| crystal | symmetry | system | method | calculated bandgap energy [eV] | experiment |
|---|---|---|---|---|---|
| Mg₂PbS₃ | No. 164 | - | PBE0+SOC | 2.20 | - |
| NaBiHf₂O₆ | No. 146 | - | r²SCANh | 4.39 | - |
| tantalum diarsenide | No. 180 | under an applied pressure of 10 GPa | r2SCAN meta-GGA | 0.00 | - |
| Si₇Ge₅P₁₆ | No. 1 | - | HSE06 hybrid DFT | 1.23 | - |
| SrTi₂C₂ | No. 139 | in the SrMn₂C₂ lattice | SCAN | 0.00 | - |
| CaGaTaO5 | C2/c | - | DD-PBE0 | 6.15 | - |
| In₃P₂As | No. 115 | - | AM05 | 0.23 | - |
| Ga₄PAs₂Sb | No. 115 | - | MS1 | 0.52 | - |
| HgCP₂ | No. 14 | - | r²SCAN+rVV10 | 0.74 | - |
| B₂NP | No. 115 | under an applied pressure of 4 GPa | GFN1-xTB (tight binding) | 2.75 | - |
| scandium vanadate | No. 63 | - | HSE06 hybrid DFT | 4.71 | ScVO4 (I41/amd): optical gap = 3.49 eV (77 K, lowest band of the luminescence excitation spectrum) |
| Mo₆AlGe | No. 200 | - | sX-LDA | 0.00 | - |
| ThCr2Si2-type LaCo₂P₂ | - | - | r²SCAN+SOC | 0.00 | band gap = 0 eV (a metal, no gap) |
| ilmenite zinc metastannate | - | - | HSE06 hybrid DFT | 3.23 | band gap = 3.7 eV (powder, optical absorption) |
| silica | No. 5 | under biaxial strain of -2.4% in the (010) plane, other dimensions fixed | HISS | 8.58 | unstrained SiO2 (amorphous, fused silica): band gap = 9.0 eV (298 K) |
| MgZn₄O₅ | No. 139 | +0.75% (100) biaxial strain | HSE06 hybrid DFT | 2.96 | Mg0.2Zn0.8O (wurtzite, P63mc): band gap = 3.58 eV (film, 300 K, UV-Vis transmittance and reflectance) |